DFT results

## Rb4SSe (space group P4/mmm)
r2SCAN meta-GGA results
cell volume per atom: 41.2 Å³/atom

## CsNdS2 (space group P63/mmc), at 3 GPa
SOGGA results
remark: doubtful: the run may have ended in a false, metastable or unconverged electronic or spin state
cell volume per atom: 27.4 Å³/atom

## La4C3 (space group I-43d)
HISS results
cell volume per atom: 22.0 Å³/atom

## PtZrSSe3 (space group P3m1)
HSE06+D3(BJ) results
cell volume per atom: 21.3 Å³/atom

## MnIn (space group P6/mmm), +1% uniaxial strain along [11-20]
SevenNet-0 (machine-learned potential) results
cell volume per atom: 19.8 Å³/atom

## SnGe2Pb2 (space group Cm)
HISS results
cell volume per atom: 31.4 Å³/atom

## Pb5SSe2Te2 (space group R3m)
DFT-LDA results
cell volume per atom: 28.4 Å³/atom

## W2NiCoAs4 (space group P-3m1)
DFT (PBEsol) results
cell volume per atom: 14.7 Å³/atom

## Al2TeSe4 (space group I4/m)
r2SCAN meta-GGA results
cell volume per atom: 26.9 Å³/atom

## cubic calcium metagermanate perovskite
rigid-ion Morse (force field) results
cell volume per atom: 10.5 Å³/atom
measured: CaGeO3 (Pnma): volume 10.32 Å³/atom (diffraction)

## Hg3ZnTe4 (space group Amm2), at 4 GPa
Stillinger-Weber (force field) results
cell volume per atom: 29.8 Å³/atom

## Cu2LaGe2 (space group I4/mmm)
DFT (PBEsol) results
cell volume per atom: 17.6 Å³/atom

## In2Cu2MgS5 (space group Cm), under biaxial strain of +1.5% in the (010) plane
PET-OMAD-S+D3(BJ) (machine-learned potential) results
cell volume per atom: 20.8 Å³/atom

## InCa3O (space group Pm-3m)
DFT (PBEsol) results
cell volume per atom: 22.4 Å³/atom

## L12 Ni3Pt, under biaxial strain of +1.5% in the (001) plane
HSE06 hybrid DFT results
cell volume per atom: 12.8 Å³/atom

## W2V (space group C2/m)
r2SCAN meta-GGA results
cell volume per atom: 15.0 Å³/atom

## ordered Ga0.8In0.2As (space group I-4m2)
DFT-LDA results
cell volume per atom: 23.2 Å³/atom

## TiTa4 (space group R-3m)
mBEEF results
cell volume per atom: 17.1 Å³/atom

## Rb2NaGaI4 (space group P2/m)
PET-OMat-S (machine-learned potential) results
cell volume per atom: 43.7 Å³/atom

## PbAgLa (space group P6_3mc)
PET-OMAD-S (machine-learned potential) results
cell volume per atom: 26.5 Å³/atom

## BiSbAs2 (space group R3m)
PBEsol+D3 results
cell volume per atom: 26.2 Å³/atom

## VTlCs2Se4 (space group I-42m), ε_[110] = -2.25%, uniaxial
r2SCANh results
cell volume per atom: 35.9 Å³/atom

## cubic indium digermanate
DFT (PBEsol) results
cell volume per atom: 10.6 Å³/atom
measured: In2Ge2O7 (C2/m): volume 12.73 Å³/atom (300 K, diffraction)

## Pt3Nb2 (space group I4/mmm)
PET-OMat-S (machine-learned potential) results
cell volume per atom: 16.3 Å³/atom

## Ta3ZrC4 (space group Cmmm)
optB88-vdW results
cell volume per atom: 11.6 Å³/atom

## Al2InLi3S6 (space group I-4)
r2SCAN meta-GGA results
cell volume per atom: 20.8 Å³/atom

## Mo2Ta (space group P4/mmm)
SevenNet-0 (machine-learned potential) results
cell volume per atom: 16.7 Å³/atom

## In2BiP (space group P-4m2)
DFT (PBEsol) results
cell volume per atom: 31.2 Å³/atom

## Au3V (space group P4/nmm)
DFT (PBEsol) results
cell volume per atom: 16.1 Å³/atom

## AlCo3V2 (space group P4/mmm)
HSE12s results
remark: doubtful
cell volume per atom: 12.7 Å³/atom

## silicon ditelluride (SiTe2) (space group Ibam)
rev-vdW-DF2 results
cell volume per atom: 34.1 Å³/atom

## wurtzite-stannite Cu2MgSiS4, under biaxial strain of +1% in the (001) plane
PET-MAD-S 1.6 (machine-learned potential) results
cell volume per atom: 18.9 Å³/atom
measured: unstrained Cu2MgSiS4 (Pmn21): volume 18.83 Å³/atom (293 K, diffraction)